With hybrid DFT (HSE06), we obtain for a single oxygen vacancy near the interface between (100)-oriented orthorhombic Hf0.5Zr0.5O2 and the amorphous SiO2 beneath it (0.3 Å into the orthorhombic Hf0.5Zr0.5O2 from interface 2, at a site bonded to 1 Hf + 1 Si + 1 Zr) (remark: one site in one model; this method missed its lab check) an isotropic Hf-177 hyperfine coupling of the atom with the most spin (charge state -1) of -5.7 MHz.

With rev-vdW-DF2, we obtain for the BHF adsorbate on Mo(321) a net Bader charge on the adsorbate of -0.80 e, a work function change on adsorption (one adsorbate per 1.11 nm²) of 0.05 eV and a highest harmonic wavenumber of the adsorbate of 1642 cm-1.

With rev-vdW-DF2, we obtain for Ti7O13 [P-1] (remark: has imaginary modes; open d shells are described poorly without a U; only collinear orders in a small cell were searched) a net magnetic moment per formula unit of 0.96 μB and a largest atomic moment of 0.26 μB.

With harmonic transition-state theory on optB88-vdW//rev-vdW-DF2, we obtain for the elementary step c-(CCCHCHCHCHCHCH)* → CHCHCHCHCCCHCH* on the silicon-terminated IrSi(011) surface (cell with b < a < c) (remark: the same calculation in rev-vdW-DF2 missed its lab check on barriers) a log10 of the forward rate constant in s⁻¹ (200 °C) of 0.6, a log10 of the forward rate constant in s⁻¹ (300 °C) of 2.9, a log10 of the forward rate constant in s⁻¹ (400 °C) of 4.5 and a log10 of the backward rate constant in s⁻¹ (300 °C) of -1.5.

Calculations on a substitutional K impurity at the Ge site (K_Ge) in rhombohedral GeTe with r2SCAN+rVV10 with HSE06 band edges + a hydrogenic model with r2SCAN's band mass (remark: spin-orbit coupling matters here, and is left out; this method missed its lab check) yield a transition level above valence band (0/-1) of 0.00 eV and a transition level below conduction band (0/-1) of 0.72 eV.

With scalar-relativistic r2SCAN, we obtain for an isolated pair of neutral Ne and Si atoms (lowest electronic state found, relative to the separate atoms) (remark: not checked against measurements) an interaction energy (0.1 Å apart) of 10474.8 eV, an interaction energy (0.125 Å apart) of 7358.1 eV, an interaction energy (0.15 Å apart) of 5441.7 eV, an interaction energy (0.2 Å apart) of 3254.3 eV, an interaction energy (0.25 Å apart) of 2067.2 eV and an interaction energy (0.3 Å apart) of 1368.4 eV.

Calculations on a surface Hf atom (bonded to 5 O and N, and to S of the adsorbate; 1.2 Å below the adsorbate-free surface's top heavy atom) beside intact adsorbed EtSH on aminated (001)-oriented monoclinic HfO2 with surface densities of 3.8 nm⁻² for bridging NH2 and 3.8 nm⁻² for bridging OH (adsorbed at an areal density of 0.95/nm²) with PBEsol ΔSCF on r2SCAN+rVV10 geometries (remark: its lab check passed, but had no case like this; the surface is metastable, as it has a lower form; less sure for a transition metal in a compound) yield a core-level Hf 4f7/2 binding-energy shift (relative to the substrate's own line) of -0.19 eV.

With r2SCAN+rVV10, we obtain for an unsupported w-ZnO(11-20) film (P6_3mc, 10 cation layers) (H2O adsorbed on both faces, 3 per 29 Å² on each) (remark: this method missed its lab check) a surface energy (mean of both faces, relative to the crystal and free H2O at 0 K) of -0.5 J/m2 and an energy change from the bare film (per H2O taken up, negative if favorable) of -1.149 eV.

As measured, Ti2InC (P63/mmc) has a = 3.134, c = 14.077 Å (polycrystal, X-ray diffraction). With RPBE, we obtain for Ti2InC MAX phase a lattice constant a of 3.1671 Å and a lattice constant c of 14.3439 Å.

Calculations on the reaction N-[C2H6ClSi]* + MoO2Cl2 → N-MoOCl2(O[C2H6ClSi])* at a full inhibitor layer of dichlorodimethylsilane (bound by SiMe2Cl2 + H* → SiC2H6Cl* + HCl; 2.6 per nm²), less one molecule per cell, on amorphous Si3N4 film surface with NH2 and NH site densities of 4.3 and 4.3 nm⁻², respectively (slab cell with a surface area of 1.16 nm²) with r2SCAN+rVV10 (remark: not checked against measurements; its edge-sharing tetrahedra may be unusually reactive; one patch of a glass that a learned potential made; the slab has a lower form) yield a transition-state energy (relative to the separated reactants) of 1.28 eV, an activation barrier (from the adsorbed state) of 2.56 eV and a reaction energy (from the separated reactants to the adsorbed products) of -0.78 eV.

With DFT (r2SCAN), we obtain for L10 PdZn (r2SCAN-relaxed structure) a ballistic conductance per area (across the (001) plane) of 0.923 ×10¹⁵ S/m², a ballistic conductance per area (across the (100) plane) of 0.626 ×10¹⁵ S/m², a ballistic conductance per area (across the (110) plane) of 0.535 ×10¹⁵ S/m², a ballistic conductance per area (across the (101) plane) of 0.700 ×10¹⁵ S/m² and a ballistic conductance per area (across the (111) plane) of 0.662 ×10¹⁵ S/m².

With harmonic transition-state theory on optB88-vdW//rev-vdW-DF2, we obtain for the reaction Ru(PhEt)(chd)* + O* → Ru(PhEt)* + cyclo[CH(O)CH2CH2CHCHCH]* on Ru(0001) (PhEt: ethylbenzene, chd: 1,3-cyclohexadiene) (remark: the same calculation in rev-vdW-DF2 missed its lab check on barriers; the path may rise further; only an estimate, as no saddle converged) a log10 of the forward rate constant in s⁻¹ (200 °C, per site at unit coverages) of 2.0, a log10 of the forward rate constant in s⁻¹ (300 °C, per site at unit coverages) of 3.8, a log10 of the forward rate constant in s⁻¹ (400 °C, per site at unit coverages) of 5.1 and a log10 of the backward rate constant in s⁻¹ (300 °C, per site at unit coverages) of -8.5.